V4HO4(PO4) (P4/n)
functional: r²SCAN+U
maximum local magnetic moment: 1.43 Bohr magnetons
saturation magnetic polarisation Js: 0.00 T
min(E_non-FM) − EFM: -36.2 meV per magnetic atom

HfNbFe3Ru (R3m)
functional: GGA-PBEsol
formation enthalpy: -0.2 eV/atom

Sr3Al5P (P-62m)
functional: r²SCAN
calculated bandgap energy: 0.0 eV

NbCoC (P4/nmm), double counting: fixed, bands: pbesol, kelvin: 600
functional: PBEsol+DMFT at 600 K with a fixed double counting, paramagnetic
DMFT bandgap Eg in the PM phase: 0.0 eV
DMFT mass renormalization: 4.41
Sommerfeld coefficient γ per formula unit from DMFT: 78.2 mJ/(mol K²)
largest persistent on-site moment along one axis in the paramagnetic DMFT solution: 1.10 Bohr magnetons
maximum DMFT instantaneous local moment √⟨m_z²⟩: 1.69 Bohr magnetons

CaScCF (C2/m)
functional: r²SCAN
total magnetic moment per atom: 0.0 μ_B/atom

KCO3 (P21212)
functional: r²SCAN
calculated bandgap energy: 5.2 eV

MgGe2Bi2 (I4/mmm)
functional: r²SCAN+rVV10
total magnetic moment per atom: 0.0 μ_B/atom

NaAg2Fe5S9 (P21)
functional: r²SCAN
shear elastic modulus: 14 GPa
modulus of elasticity in tension: 36 GPa

CuB2O4 (Pc)
functional: r²SCAN+U
density: 4.29 g/cm^3
energy relative to competing phases: 104 meV/atom
measured: CuB2O4 (tetragonal, I-42d): density 3.859 g/cm³

CrCoIrPdPtZn3 (P4mm)
functional: r²SCAN
maximum local magnetic moment: 2.89 Bohr magnetons
saturation magnetic polarisation Js: 0.00 T
magnitude of the spin polarization at the Fermi level: 0.00 %
min(E_non-FM) − EFM: -60.2 meV per magnetic atom

Li8Mn3Si4O15 (Cm)
functional: r²SCAN+U
calculated minimum vertical gap between the valence and conduction bands: 1.70 eV

Li2Mn2GeO5 (Cmc21)
functional: r²SCAN+U
formation enthalpy: -2.1 eV/atom

MgReN3 (Aem2)
functional: r²SCAN
shear elastic modulus: 24 GPa
modulus of elasticity in tension: 54 GPa

LiMnO2 (P21/c)
functional: r²SCANh
average volume per atom: 9 A^3/atom
measured: LiMnO2 (Pmmn): volume 9.23 Å³/atom (diffraction)

Co3NiAlSi3 (R3), (01-12) surface, no spin
functional: r²SCAN
γ_surf: 2.2 J/m2

MgSnSb2 (R3m)
functional: r²SCAN+rVV10
formation enthalpy: -0.1 eV/atom